DFT results

Calculations on Rh with LDA yield an elastic constant C44 of 224.6 GPa, a Poisson's ratio (Hill average) of 0.256, a longitudinal speed of sound in a polycrystal of 6.627 km/s, a transverse speed of sound in a polycrystal of 3.794 km/s and an elastic Debye temperature of 530.3 K. Measurements on it find a C44 of 184 GPa (single crystal), a Poisson's ratio of 0.26 (fcc, 293 K), a longitudinal speed of sound of 6190 m/s, a transverse speed of sound of 3.64 km/s (polycrystal) and a Debye temperature of 500 K (fcc, calorimetric, low-temperature limit).
Calculations on Co3Pt [Pm-3m] with LDA (remark: doubtful: it includes the strain energy of another functional's geometry) yield a formation energy of -0.02 eV per atom.
Calculations on Ge with LDA yield a volume of 21.9 Å³ per atom. Measurements on it find a volume of 22.64 Å³/atom (298 K, diffraction).
Calculations on TiZrLaKO6 [P2/m] with GGA-PBE yield a formation energy of -3.10 eV per atom.
Calculations on ordered In0.25Ga0.75As0.5Sb0.5 [P3m1] ((0001)-plane biaxial strain: +1.6%) with GGA-PBE yield a lattice constant a of 4.360 Å, a lattice constant c of 14.15 Å, a density of 5.114 g/cm³, a mean distance to the nearest neighbour of 2.617 Å, a shortest distance from Ga to its first shell of neighbours of 2.516 Å and a longest distance from Ga to its first shell of neighbours of 2.707 Å.
Calculations on B2NP [P-6m2] with GFN1-xTB (tight binding) (remark: doubtful: it relaxed to a cell whose proportions differ from the given one's by over 8%) yield an elastic constant C44 of 4.22 GPa and a Poisson's ratio (Hill average) of 0.420.
With GGA-PBEsol, we obtain for MoTi2N3 [P-3m1] (at p = 4.5 GPa) a density of states within about 0.2 eV of the Fermi level of 0.494 states/eV per atom.
With PBE+D3, we obtain for ordered In0.5Ga0.5Sb [P3m1] ((0001)-plane biaxial strain: +2%) an energy relative to the unstrained cell of 7.440 meV/atom and a mean in-plane stress, positive in tension of 1.759 GPa.
Calculations on SnCuAu2 [F-43m] (at p = 1.5 GPa) with LDA yield a density of states within about 0.2 eV of the Fermi level of 0.254 states/eV per atom and a mean Fermi velocity of 9.750 10⁵ m/s.
With GGA-PBEsol, we obtain for ordered Mg0.5Zn0.5SnO3 [R3] ((0001)-plane biaxial strain: +1%) a lattice constant a of 5.344 Å, a lattice constant c of 13.98 Å, a density of 6.096 g/cm³, a mean distance to the nearest neighbour of 2.046 Å, a shortest distance from Zn to its first shell of neighbours of 2.040 Å and a longest distance from Zn to its first shell of neighbours of 2.040 Å.
With GGA-PBE, we obtain for FeBa2I6 [Fm-3m] a density of states within about 0.2 eV of the Fermi level of 0.766 states/eV per atom, a spin polarisation near the Fermi level of -85.73 % and a largest spin moment on one atom of 3.271 μB.
Calculations on ordered AlP0.8As0.2 [I-4] with GGA-PBE yield a hole mass (harmonic mean over directions) of 0.331 m_e.